PBEsol run on VFeCoIn (space group F-43m) (remark: not the ground state) finished: net magnetic moment μ = 0.26 Bohr magnetons per atom
HSE06 run on Ba2CdS3 (space group Immm) finished: theoretical energy gap = 2.62 eV
rVV10 run on RhAl3 (space group Pm-3n) finished: average volume per atom = 14.9 Å^3/atom
HSE06 run on TiMo2NbC4 (space group Pmm2) finished: theoretical energy gap = 0.00 eV
r²SCAN run on In4AlGaP4Sb2 (space group P1) finished: average volume per atom = 26.5 Å^3/atom
PBEsol0 run on Cd4Hg2S4TeSe (space group P1), +3% biaxial strain parallel to (001) finished: theoretical lowest direct bandgap = 1.537 eV
r²SCAN run on ZrTaHf2 (space group Fm-3m) finished: average DOS within approximately ±0.2 eV of the Fermi level = 1.750 states/eV per atom, average vF = 3.330 10⁵ m/s, directionally averaged bare plasma frequency = 6.106 eV, product of resistivity and electron mean free path, averaged over directions = 5.745 10⁻¹⁶ Ω m²
r²SCAN run on BeHg2Zn2Se5 (space group I-4m2) finished: average volume per atom = 24.0 Å^3/atom
r²SCAN run on calcium fluoroberyllate (space group I4_1/a) finished: lowest optical phonon frequency at Γ (imaginary shown as negative) = 141.5 cm⁻¹, average high-frequency dielectric constant = 2.137, n_avg (long-wavelength limit, mean over directions) = 1.462, linear birefringence (e-ray index minus o-ray index) = 0.005; vs measured: CaBeF4 (I41/amd): refractive index = 1.388 (at 589 nm, least principal value)
PET-OMat-S (machine-learned potential) run on In2Al3N2Sb3 (space group R3m) finished: average volume per atom = 23.4 Å^3/atom
LDA run on RbPbIrH6 (space group P3m1) finished: enthalpy of formation = -0.27 eV atom⁻¹
r²SCAN run on Cs3RbBr3I (space group Amm2) finished: average high-frequency dielectric constant = 2.494, n_avg (long-wavelength limit, mean over directions) = 1.579
RPA@PBEsol run on HfIrCoAl (space group F-43m) (remark: doubtful: it includes the strain energy of another functional's geometry) finished: enthalpy of formation = -0.76 eV atom⁻¹
HSE06 run on Ga3AlBN5 (space group R3m) (remark: doubtful: it includes the strain energy of another functional's geometry) finished: enthalpy of formation = -0.64 eV atom⁻¹
r2SCAN+rVV10 run on NiC2N2S2 (space group C2/m) finished: theoretical energy gap = 1.33 eV; vs measured: band gap = 2.5 eV (powder, diffuse reflectance)
r²SCAN run on ordered Ge0.25Si0.75 (space group P-4m2) finished: lowest optical phonon frequency at Γ (imaginary shown as negative) = 129.1 cm⁻¹, lattice thermal conductivity perpendicular to the c axis at room temperature = 93.10 W m-1 K-1; vs measured: Ge0.25Si0.75 (alloy, amorphous): thermal conductivity = 0.76 W/(m K) (298 K, cross-plane, sputtered film)